Computed values

yttrium orthoaluminate (space group R$\bar{3}$c), -3.6% uniaxial strain parallel to [0001]
functional: PBEsol
lattice constant a: 5.292 Å
lattice constant c: 12.14 Å
density: 5.544 g/cm³
mean distance to the nearest neighbour: 1.949 Å
shortest distance from Al to its first shell of neighbours: 1.878 Å
longest distance from Al to its first shell of neighbours: 1.878 Å
experiment: unstrained YAlO3 (perovskite, Pnma): density = 5.37 g/cm³ (single crystal)

GeSb$_2$Se$_2$Te$_2$ (space group I$\bar{4}$m2)
functional: LDA
volume: 26.7 Å³ per atom

MnFe$_4$Co$_3$ (space group Cmm2), biaxially strained by +1.5% in the (001) plane
functional: MEAM (force field)
energy relative to the unstrained cell: 5.099 meV/atom
mean in-plane stress, positive in tension: 4.579 GPa

ordered Hf$_{0.25}$Ti$_{0.75}$O$_2$ (space group P2)
functional: PBEsol
remark: doubtful: it includes the strain energy of another functional's geometry
formation energy: -3.19 eV per atom

PtZnGe$_2$ (space group Pnnm)
functional: PBE
remark: doubtful: it includes the strain energy of another functional's geometry
formation energy: -0.18 eV per atom

lithium arsenide (space group P6$_3$/mmc)
functional: PET-OMat-S (machine-learned potential)
volume: 16.1 Å³ per atom
experiment: volume = 16.27 Å³/atom (diffraction)

L10 FePt (space group P4/mmm), +0.5% biaxial strain in the (001) plane
functional: PW91
magnetic moment: 1.59 μB per atom
experiment: unstrained FePt (P4/mmm): net moment = 1.7 μB/atom

MnPtIn (space group P6$_3$/mmc)
functional: PBEsol
density of states within about 0.2 eV of the Fermi level: 0.568 states/eV per atom
spin polarisation near the Fermi level: -35.18 %
largest spin moment on one atom: 3.679 μB